DFT results

NiCoNa2O4 (P-3m1, trigonal) | CHGNet 0.3.0 (machine-learned potential) (remark: without LO-TO splitting) | ω_max(Γ): 510 cm⁻¹
Sb2Te3, freestanding sheet, under an in-plane biaxial strain of +1.5% | DFT-PBEsol (remark: without LO-TO splitting) | ω_max(Γ): 172 cm⁻¹
W3Zr3Sb2 (R32, rhombohedral) | PET-MAD-S 1.6 (machine-learned potential) (remark: without LO-TO splitting) | ω_max(Γ): 236 cm⁻¹
HfSTe, freestanding sheet | PET-MAD-S 1.6 (machine-learned potential) (remark: without LO-TO splitting) | ω_max(Γ): 282 cm⁻¹
NaSbO2 (P4mm, tetragonal), (110) biaxial strain, ε = +1% | DFT-PBEsol (remark: without LO-TO splitting) | ω_max(Γ): 425 cm⁻¹
Al2NP (P3m1), +1% biaxial strain in the (0001) plane | SevenNet-l3i5 (machine-learned potential) (remark: without LO-TO splitting) | ω_max(Γ): 619 cm⁻¹
wurtzite CdS (P63mc), +4.5% shear strain between [11-20] and [0001] | MACE-MPA-0+D3(BJ) (machine-learned potential) (remark: without LO-TO splitting) | ω_max(Γ): 290 cm⁻¹ [measured: CdS (F-43m): highest zone-centre phonon = 246 cm⁻¹ (film, 4.1 nm, 100 K, in situ resonant Raman)]
KMgP (P4/nmm), -4.5% biaxial strain in the (110) plane, other dimensions held | DFT-PBEsol (remark: without LO-TO splitting) | ω_max(Γ): 364 cm⁻¹
ZnHgSTe (P-4m2, tetragonal) | MACE-MPA-0 (machine-learned potential) (remark: without LO-TO splitting) | ω_max(Γ): 248 cm⁻¹
HgCdSTe (P3m1, trigonal), (0001) plane strained biaxially by -1.5%, remaining dimensions unchanged | Stillinger-Weber (force field) (remark: without LO-TO splitting) | ω_max(Γ): 339 cm⁻¹
ZnLi6O4 (P4_2/nmc, tetragonal), (001) plane strained biaxially by +1.5%, remaining dimensions unchanged | rigid-ion Morse (force field) (remark: without LO-TO splitting) | ω_max(Γ): 696 cm⁻¹
TiHfSr2O6 (Pmm2, orthorhombic) | SevenNet-0 (machine-learned potential) (remark: without LO-TO splitting) | ω_max(Γ): 744 cm⁻¹
Zr2CN (P4/mmm, tetragonal) | DFT (LDA) (remark: without LO-TO splitting) | ω_max(Γ): 530 cm⁻¹
WSe2, freestanding sheet | DFT-PBE (remark: without LO-TO splitting) | ω_max(Γ): 300 cm⁻¹
WO3 (Pm-3m), +1.6% uniaxial strain along [001] | DFT-PBEsol (remark: without LO-TO splitting) | ω_max(Γ): 576 cm⁻¹
GaIn5SbAs5 (P3m1, trigonal) | MACE-MPA-0 (machine-learned potential) (remark: without LO-TO splitting) | ω_max(Γ): 227 cm⁻¹
HfVN2 (P-6m2) | PET-MAD-S 1.6 (machine-learned potential) (remark: without LO-TO splitting) | ω_max(Γ): 726 cm⁻¹
CuNi4Co3 (P2/m, monoclinic) | SevenNet-0 (machine-learned potential) (remark: without LO-TO splitting) | ω_max(Γ): 284 cm⁻¹
Cd3SSeTe (P3m1, trigonal) | Stillinger-Weber (force field) (remark: without LO-TO splitting) | ω_max(Γ): 351 cm⁻¹
TiMg2SiO6 (R3, rhombohedral) | MACE-MPA-0 (machine-learned potential) (remark: without LO-TO splitting) | ω_max(Γ): 718 cm⁻¹
cubic GaN | PET-OMAD-S (machine-learned potential) (remark: without LO-TO splitting) | ω_max(Γ): 530 cm⁻¹ [measured: highest zone-centre phonon = 552 cm⁻¹]
rock-salt RbCl | DFT-PBE (remark: without LO-TO splitting) | ω_max(Γ): 103 cm⁻¹ [measured: RbCl (Fm-3m): highest zone-centre phonon = 118 cm⁻¹ (film, far-infrared transmission)]
ZnCdAsI (P3m1, trigonal) | PBE+D3(BJ) (remark: without LO-TO splitting) | ω_max(Γ): 248 cm⁻¹
cassiterite (SnO2), (001) plane strained biaxially by +1.6%, remaining dimensions unchanged | DFT (LDA) (remark: without LO-TO splitting) | ω_max(Γ): 711 cm⁻¹ [measured: unstrained SnO2 (rutile, P42/mnm): highest zone-centre phonon = 782 cm⁻¹ (single crystal, B2g)]
YHF2 (P4/mmm, tetragonal) | SevenNet-l3i5 (machine-learned potential) (remark: without LO-TO splitting) | ω_max(Γ): 1589 cm⁻¹
RbScF4 (P4/mbm) | DFT-PBE (remark: without LO-TO splitting) | ω_max(Γ): 572 cm⁻¹
AlYO3 (R32, rhombohedral) | MACE-MPA-0+D3(BJ) (machine-learned potential) (remark: without LO-TO splitting) | ω_max(Γ): 692 cm⁻¹
GaSe, freestanding sheet, under an in-plane biaxial strain of +0.8% | MACE-MPA-0 (machine-learned potential) (remark: without LO-TO splitting) | ω_max(Γ): 278 cm⁻¹
InOF (Fddd, orthorhombic) | vdW-DF-C09 (remark: without LO-TO splitting) | ω_max(Γ): 603 cm⁻¹
TiSc3N4 (Pm-3m, cubic) | DFT-PBEsol (remark: without LO-TO splitting) | ω_max(Γ): 570 cm⁻¹
B32 CdLi | DFT-PBEsol (remark: without LO-TO splitting) | ω_max(Γ): 334 cm⁻¹
WC-type NbN, +3% [1-100] uniaxial strain, lateral dimensions fixed | DFT-PBEsol (remark: without LO-TO splitting) | ω_max(Γ): 519 cm⁻¹